Computed values

| crystal | symmetry | case | functional | remark | ionization potential (IP) [eV] | experiment |
|---|---|---|---|---|---|---|
| ordered Mg0.5Zn0.5O | R-3m | (10-10) slab, 3.5-Å-thick slab | GGA-PBE | - | 5.5 | - |
| HgK2O2 | I4/mmm | (110) slab, 8.3-Å-thick slab | TPSS | - | 4.1 | - |
| Zn2PI | R3m | sheet, 2 layers | rev-vdW-DF2 | doubtful | 4.2 | - |
| Bi2O2Se | I4/mmm | (101) slab, 7.4-Å-thick slab | GGA-PBEsol | - | 4.8 | Bi2O2Se (I4/mmm): ionisation energy = 5.1 eV (n-type, valence band level) |
| ordered Cd0.5Zn0.5S0.5Se0.5 | Pmc21 | (010) slab, 7.0-Å-thick slab | r²SCAN | - | 6.0 | - |
| SiSn | P3m1 | (11-20) surface, 6.4 Å film, hydrogen-capped | DFT-LDA | - | 4.8 | - |
| PbCdSTe | R3m | (11-20) slab, 6.3-Å-thick slab | r²SCAN | - | 5.2 | - |
| MgSr2H6 | - | (10-10) film, thickness t ≈ 9 Å (ordered-cell indices), I substitution at the outermost H sites | GGA-PBEsol | - | 5.0 | - |
| MgCd3Te4 | R3m | (11-20) surface, 4.6 Å film | GGA-PBEsol | - | 5.5 | - |
| ordered MoS1.5Te0.5 | Cm | sheet, 2L | DFT-LDA | - | 5.3 | - |
| SnGeO4 | I41md | (110) surface, 7.0 Å film | GGA-PBE | - | 8.0 | - |
| α-quartz SiO2 | P3121 | (0001) surface, 9.1 Å film | GGA-PBE | - | 8.3 | SiO2 (amorphous): ionisation energy = 9.4 eV |
| rock-salt PbSe | Fm-3m | (001) surface, 9.3 Å film | revPBE | - | 4.3 | - |
| CaH2O2 | P-3m1 | sheet, 1 layer | HSE06@PBE | - | 6.3 | - |
| ordered Ge0.25Si0.75 | P3m1 | (11-20) slab, H-capped slab of thickness 11.7 Å | GGA-PBEsol | - | 4.5 | - |
| MoSeTe | P63mc | sheet, 3L | rSCAN | doubtful | 5.7 | - |
| Ag2ReCl6 | R-3 | sheet, 2L | DFT-LDA | - | 6.3 | - |
| ZnGeN2 | R3m | (11-20) slab, 4.8-Å-thick slab | GGA-PBE | - | 5.6 | - |
| 3R-MoSSe | R3m | sheet, 3 layers | HSE03 | doubtful | 4.2 | - |
| InP | - | (110) slab, 12.5-Å-thick slab | PW91 | - | 5.2 | ionisation energy = 5.85 eV ((110) face, photoemission) |
| SnSi2 | Imma | (110) slab, H-capped slab of thickness 9.7 Å | DFT-LDA | - | 4.9 | - |
| SnHfS4 | Imma | (110) slab, 10.2-Å-thick slab | GGA-PBE | - | 6.3 | - |
| ordered AlP0.75As0.25 | Cm | (010) slab, 3.9-Å-thick slab | rSCAN | - | 6.2 | - |
| SnZrS4 | - | (110) film, slab thickness ca. 8 Å, Miller indices {100} in the underlying cubic lattice, Te substitution at the outermost S positions | r²SCAN | - | 5.8 | - |
| ordered GaP0.5As0.5 | P3m1 | (11-20) slab, 7.8-Å-thick slab | GGA-PBEsol | - | 5.4 | - |
| CuCl | P42/ncm | sheet, 1L | DFT-LDA | - | 6.1 | - |
| BiSb3SeTe5 | Cm | sheet, 2L | PBEsol+D3(BJ) | - | 4.7 | - |
| In2SeS | Cm | sheet, 2 layers | PBE+D3(BJ) | doubtful | 5.8 | - |
| MgCd3Se2Te2 | P3m1 | (11-20) surface, 6.8 Å film | GGA-PBE | - | 5.6 | - |
| SiTe2 | I-42d | (110) slab, 20.0-Å-thick slab | r²SCAN | - | 5.7 | - |
| AlIn2Sb2As | P3m1 | (11-20) slab, 4.4-Å-thick slab | GGA-PBEsol | - | 5.1 | - |
| ordered Hf0.5Zr0.5Se2 | - | sheet | GGA-PBEsol | - | 5.5 | - |